Simulation summary

## Ga [Cmce], (010) surface, 7.7 Å film
PBE+rVV10L results
calculated band gap: 0.00 eV
observed: bulk Ga (Cmce): band gap = 0 eV (a metal, no gap)

## Be₃Zn₃S₄Se₂ [Cm, no. 8]
HSE06@PBE results
calculated band gap: 3.95 eV

## Al₅P₂As₃ [I4̄m2, no. 119], (100) surface plane, 7.9-Å-thick slab
HSE06 results
calculated band gap: 1.93 eV

## Ag₂As₂S₃Se₃ [Cm, no. 8]
GGA-PBE results
calculated band gap: 0.23 eV

## alpha-LiFeO2-type LiInO₂, (001) surface plane, 9.5-Å-thick slab
GGA-PBEsol results
calculated band gap: 0.93 eV
observed: LiInO2 (I41/amd): optical gap = 4.0 eV (from a Tauc plot, at an unstated temperature, by diffuse reflectance, on a powder)

## CsRbK₂Se₆ [Cm, no. 8]
r²SCAN results
calculated band gap: 0.95 eV

## Ta₃MoCo₂ [Fmm2, no. 42], (110) surface plane, 8.5-Å-thick slab
vdW-DF-cx results
calculated band gap: 0.00 eV

## InAlN₂ [Cm, no. 8]
HSE06@PBE results
calculated band gap: 2.28 eV
observed: Al0.5In0.5N (alloy, wurtzite, P63mc): optical gap = 2.56 eV (film, sputtered on sapphire, degenerate n-type 10^20-10^21 cm-3, Burstein-Moss shifted)

## alpha-Ti [P6₃/mmc, no. 194], (101̄0) surface plane, 10.1-Å-thick slab
LDA results
calculated band gap: 0.00 eV
observed: bulk Ti (P63/mmc): band gap = 0 eV (a metal, no gap)

## Al₃GaTeSeS₂, 2D sheet
HSE06@PBE results
calculated band gap: 1.96 eV

## Al5P3As2 [Imm2], (100) surface, 4.0 Å film
GGA-PBE results
calculated band gap: 2.16 eV

## WFe₂Al [Fm3̄m, no. 225], (110) surface plane, 6.2-Å-thick slab
GGA-PBE results
remark: not the ground state
calculated band gap: 0.00 eV

## HfVS₄ [Pc, no. 7]
LDA results
calculated band gap: 0.00 eV

## half-Heusler TiPtGe [F-43m]
GGA-PBEsol results
calculated band gap: 0.89 eV

## h-MgO [P63/mmc], (10-10) surface, 12.2 Å film
HSE06 results
calculated band gap: 4.49 eV
observed: bulk MgO (Fm-3m): band gap = 7.8 eV

## AuAg₂ [P3̄m1, no. 164], (0001) surface plane, 7.2-Å-thick slab
r²SCAN results
calculated band gap: 0.00 eV

## Al₂PSb [R3m, no. 160], (112̄0) surface plane, 4.1-Å-thick slab
PBE0@PBE results
calculated band gap: 3.24 eV

## galena (PbS) [Fm-3m], (110) surface, 4.2 Å film
r²SCAN results
calculated band gap: 2.09 eV
observed: bulk PbS (Fm-3m): band gap = 0.41 eV (bulk)

## Mn₂VSbTe₅ [P3m1, no. 156]
LDA results
calculated band gap: 0.00 eV

## TiNb [I41/amd], (110) surface, 4.6 Å film
GGA-PBEsol results
calculated band gap: 0.00 eV

## Si₆CSn₃Ge₂ [Cm, no. 8]
GGA-PBE results
calculated band gap: 0.00 eV

## PbI2 [P63mc], sheet, 1 layer
HSE06@PBE results
calculated band gap: 3.26 eV
observed: bulk PbI2 (4-layer polytype, P63mc): band gap = 2.56 eV (4.2 K)

## HfTiO₄ [P2₁/m, no. 11]
HSE06 results
calculated band gap: 4.87 eV
observed: HfTiO4 (orthorhombic, Pbcn): optical gap = 3.42 eV (nanostructure, nanocrystalline sputtered film, allowed indirect transition, optical transmission)

## wurtzite AlN [P63mc], (10-10) surface, 13.5 Å film
HSE06@PBE results
calculated band gap: 4.01 eV
observed: bulk AlN (P63mc): band gap = 6.28 eV

## ε-Cu₃Sn [Pmmn, no. 59], (100) surface plane, 8.5-Å-thick slab
LDA (VWN) results
calculated band gap: 0.00 eV
observed: bulk Cu3Sn (Cmcm): band gap = 0 eV (metallic, no gap)

## Ga₂AlPAs₂ [Imm2, no. 44], (010) surface plane, 17.8-Å-thick slab
PBEsol+D3 results
calculated band gap: 0.81 eV

## delta-Ni₂Si, (100) surface plane, 5.0-Å-thick slab
r²SCAN results
calculated band gap: 0.00 eV
observed: bulk Ni2Si (Pnma): band gap = 0 eV (metallic, no gap)

## lacunar spinel GaTa₄Se₈, (001) surface plane, 5.2-Å-thick slab
r²SCAN results
calculated band gap: 0.00 eV
observed: bulk GaTa4Se8 (cubic lacunar spinel, F-43m): band gap = 0.12 eV (300 K, optical conductivity)

## HfSi₄C₅ [I4̄, no. 82], (100) surface plane, 14.1-Å-thick slab
r2SCANh results
remark: doubtful: the step to a band edge, which was taken from another method's bands, may not hold here
calculated band gap: 0.46 eV

## Si₃Ge₂Sn [Imm2, no. 44]
HSE06 results
calculated band gap: 0.84 eV

## ZrSeTe [P3m1, no. 156]
PBE+SOC results
calculated band gap: 0.00 eV

## W₂Ta [P3̄m1, no. 164], (101̄0) surface plane, 3.9-Å-thick slab
WC results
calculated band gap: 0.00 eV